Simulation summary

1. LiVCoAl (F-43m), +1.2% biaxial strain in the (001) plane: vdW-DF-cx frequency of the lowest Γ-point optical mode (negative values denote imaginary frequencies) 229.5 cm^-1
2. CaMgRb2I6 (Pm): r²SCAN+rVV10 frequency of the lowest Γ-point optical mode (negative values denote imaginary frequencies) 26.47 cm^-1
3. SrSb2Sc2O7 (R32): r²SCAN+D3(BJ) frequency of the lowest Γ-point optical mode (negative values denote imaginary frequencies) 32.85 cm^-1, mean clamped-ion dielectric constant 3.475, zero-frequency electronic refractive index (directional average) 1.864, double refraction (ne − no) -0.115
4. ordered Cd0.8Zn0.2S (I-4m2): hybrid DFT (HSE06) frequency of the lowest Γ-point optical mode (negative values denote imaginary frequencies) 45.09 cm^-1
5. Ga4P2AsSb (Pmm2): DFT (PBEsol) frequency of the lowest Γ-point optical mode (negative values denote imaginary frequencies) 58.28 cm^-1, average lattice thermal conductivity at 300 K 22.24 W/m·K, average κL at 300 K (isotopically pure) 22.75 W/m·K
6. In4Al3As2Sb5 (R3m), +2% uniaxial strain along [0001]: DFT (PBEsol) frequency of the lowest Γ-point optical mode (negative values denote imaginary frequencies) 22.77 cm^-1
7. RbGeSbBr6 (P312), +1% uniaxial strain along [0001]: DFT (PBEsol) frequency of the lowest Γ-point optical mode (negative values denote imaginary frequencies) 15.15 cm^-1, mean clamped-ion dielectric constant 4.050, zero-frequency electronic refractive index (directional average) 2.013, double refraction (ne − no) -0.327
8. SiO2 (P6322): hybrid DFT (HSE06) frequency of the lowest Γ-point optical mode (negative values denote imaginary frequencies) 10.16 cm^-1
9. Rb3CrO3F3 (R3): hybrid DFT (HSE06) frequency of the lowest Γ-point optical mode (negative values denote imaginary frequencies) 61.20 cm^-1
10. CdGa2S4 (P-42m): N12 frequency of the lowest Γ-point optical mode (negative values denote imaginary frequencies) 69.90 cm^-1, mean clamped-ion dielectric constant 5.418, zero-frequency electronic refractive index (directional average) 2.328, double refraction (ne − no) -0.036 [measured: CdGa2S4 (I-4): refractive index 2.3 (in the basal plane); CdGa2S4 (I-4): electronic permittivity 6.2 (along c, 300 K)]
11. Hf2PdNi3Al2 (P-4m2): DFT (PBEsol) frequency of the lowest Γ-point optical mode (negative values denote imaginary frequencies) 65.31 cm^-1
12. Tl2MgSiS4 (I-42m): vdW-DF-C09 frequency of the lowest Γ-point optical mode (negative values denote imaginary frequencies) 29.65 cm^-1